CdZn4SSe4 [Imm2], (100) surface plane, 6.0 Å film; RPBE; computed smallest direct gap 2.083 eV
CdSnTe3 [R3m], (11-20) surface plane, 8.8 Å film; PBE; computed smallest direct gap 0.918 eV
scrutinyite-type tin dioxide; PBE; computed smallest direct gap 1.303 eV [expt.: SnO2 (Pbcn): band gap 3.74 eV (film, optical transmission)]
HfGeTe4 [Cmc21], (110) surface plane, 3.8 Å film; GLLB-SC; computed smallest direct gap 2.208 eV
tetragonal cesium perrhenate [I41/amd], (001) surface plane, 14.7 Å film; PBEsol; computed smallest direct gap 4.247 eV
beta-silicon nitride, (0001) surface plane, 7.3 Å film; HSE06@PBE; computed smallest direct gap 3.362 eV [expt.: bulk Si3N4 (Fd-3m): band gap 5.05 eV]
InS [P63/mmc], sheet, 1 layer; PBE0@PBE; computed smallest direct gap 3.502 eV [expt.: bulk InS (Pnnm): smallest direct gap 2.44 eV (single crystal, 300 K, optical measurements)]
SnGe [R-3m], (0001) surface, 7.1 Å film, hydrogen-capped; RPBE; computed smallest direct gap 0.364 eV
wurtzite cadmium sulfide [P63mc], (10-10) surface plane, 14.6 Å film; HSE06@PBE; computed smallest direct gap 2.213 eV [expt.: bulk CdS (wurtzite, P63mc): band gap 2.5 eV (bulk)]
B6N3As2P [P31m], (10-10) surface, 13.4 Å film; HSE06; computed smallest direct gap 1.149 eV
Sc3AlN4 [C2/m], (010) surface plane, 7.8 Å film; HSEsol; computed smallest direct gap 1.664 eV
lanthanum gallate (LaGaO3), (100)-oriented film, about 8 Å thick, with S for the outermost O; PBEsol; computed smallest direct gap 1.751 eV